1. ordered Mg0.25Zn0.75O [P3m1, #156], +0.5% equibiaxial strain in (0001): r²SCAN calculated minimum vertical band gap 1.599 eV [observed: Mg0.25Zn0.75O (alloy, wurtzite, P63mc): band gap = 3.8 eV (film, 300 K, optical absorption)]
2. Ge5Si [I-4m2, #119]: GGA-PBEsol calculated minimum vertical band gap 0.428 eV
3. ZnS [R3m], +1.5% shear strain between [11-20] and [0001]: GGA-PBE calculated minimum vertical band gap 2.026 eV [observed: unstrained ZnS (sphalerite, F-43m): band gap = 3.6 eV]
4. ordered ZnS0.25Se0.5Te0.25 [P3m1, #156]: GGA-PBEsol calculated minimum vertical band gap 0.348 eV
5. WMoTe4 [Pmmn], +1.5% uniaxial strain along [001], other dimensions held: rVV10 calculated minimum vertical band gap 0.854 eV
6. GeZrO4 [Cmmm, #65], +1% [010] uniaxial strain: GGA-PBE calculated minimum vertical band gap 1.441 eV
7. CaZnO2 [P-4m2, #115], -1.5% equibiaxial strain in (001): PBE0@PBE calculated minimum vertical band gap 4.340 eV
8. Mo4SSe7 [P3m1], -1.2% biaxial strain in the (0001) plane: HSE06@PBE calculated minimum vertical band gap 1.743 eV
9. ordered Zr0.75Ti0.25S2 [Amm2, #38]: GGA-PBEsol calculated minimum vertical band gap 0.485 eV
10. YNbO4 [P2/c], +0.8% biaxial strain in the (001) plane: GGA-PBEsol calculated minimum vertical band gap 3.721 eV [observed: unstrained YNbO4 (monoclinic fergusonite, C2/c): band gap = 4.55 eV (powder, UV-vis diffuse reflectance)]
11. beta-Si3N4 [P63/m], +3.6% uniaxial strain along [11-20]: HSE calculated minimum vertical band gap 6.009 eV [observed: unstrained Si3N4 (Fd-3m): band gap = 5.05 eV]
12. ordered PbHf0.5Ti0.5O3 [P4/mmm, #123]: LDA calculated minimum vertical band gap 2.073 eV
13. GaAlAs2 [P3m1], +1.5% biaxial strain in the (0001) plane, other dimensions held: HSE06@PBE calculated minimum vertical band gap 1.323 eV
14. Hf3S4Se2, sheet, +0.5% uniaxial strain in its plane, at right angles to a shortest lattice vector: PBE0@PBE calculated minimum vertical band gap 2.696 eV
15. In2GaP3 [I-4m2, #119], -3% equibiaxial strain in (001), other strain components zero: HSE06@PBE calculated minimum vertical band gap 1.922 eV
16. CdS [P6_3mc, #186]: GGA-PBEsol calculated minimum vertical band gap 1.020 eV [observed: CdS (sphalerite, F-43m): band gap = 2.42 eV (298 K)]
17. ordered Ga0.5Sc0.5BN2 [Cm, #8], in the GaAlB2N4 lattice: PBE0 calculated minimum vertical band gap 4.693 eV
18. ordered Cd0.5Hg0.5Te [P3m1, #156], at p = 4 GPa: GGA-PBEsol (remark: doubtful: the gap is so narrow that the bands may be crossed or inverted) calculated minimum vertical band gap 0.110 eV
19. CsScF4 [I-4m2, #119], in the CsGaF4 lattice: RPBE calculated minimum vertical band gap 6.612 eV
20. Mg2CdCaS4 [Cm, #8]: HSE06@PBE calculated minimum vertical band gap 3.526 eV
21. LuSi2NbO8 [I-4m2, #119], +1.2% equibiaxial strain in (100): GGA-PBE calculated minimum vertical band gap 2.906 eV
22. Cs3BrI2 [I4/mmm, #139], -1.5% equibiaxial strain in (001): GGA-PBE calculated minimum vertical band gap 4.030 eV
23. SnSb2Te4, two-dimensional (2D) nanosheet, under an in-plane biaxial strain of -1%: GGA-PBE calculated minimum vertical band gap 0.760 eV
24. TiO2-II [Pbcn]: GGA-PBE calculated minimum vertical band gap 2.621 eV [observed: TiO2 (anatase, I41/amd): smallest direct gap = 3.5 eV]
25. LiNbO3-type MgSiO3: r²SCAN calculated minimum vertical band gap 5.786 eV [observed: MgSiO3 (enstatite, Pbca): band gap = 8.8 eV (300 K, normal-incidence specular reflectance)]
26. ordered Ge1.5Si1.5N4 [Pm, #6], shear strain of +4.5% between the [100] and [010] directions: PBE0@PBE calculated minimum vertical band gap 5.615 eV
27. Ba2TiSnO6 [P4/mmm, #123], +2% equibiaxial strain in (110): PBE0 calculated minimum vertical band gap 4.848 eV
28. K2NiF4-type Sr2TiO4: GW (G0W0 from PBE) calculated minimum vertical band gap 4.015 eV
29. TiSn3S8 [R-3m, #166]: WC calculated minimum vertical band gap 0.524 eV
30. calomel (HgCl), -2% equibiaxial strain in (100): rev-vdW-DF2 calculated minimum vertical band gap 2.960 eV
31. GeSSe, sheet: HSE03 (remark: doubtful: the step to a band edge, which was taken from another method's bands, may not hold here) calculated minimum vertical band gap 1.247 eV
32. Ag2TeO3 [C2/m, #12]: r²SCAN calculated minimum vertical band gap 1.248 eV